First-principles data

crystal & space group & system & method & remark & result & expt. \\
\hline
NiYGe & P4/nmm & - & PBEsol & doubtful & c-axis Drude plasma frequency 2.825 eV & - \\
Al4SiC4 & P63mc & +2.25% uniaxial strain along [11-20] & LC-ωPBE & - & calculated E_gap 6.49 eV & unstrained Al4SiC4 (hexagonal wurtzite-type Al4SiC4, P63mc): band gap = 2.5 eV (phase modulated spectroscopic ellipsometry) \\
InAlCl6 & C2 & +1% biaxial strain in the (001) plane & BEEF-vdW & - & atomic volume 27.0 Å^3/atom & - \\
AlRbO2 & I-42d & - & revTPSS & - & electron effective mass m* 0.38 m_0 & - \\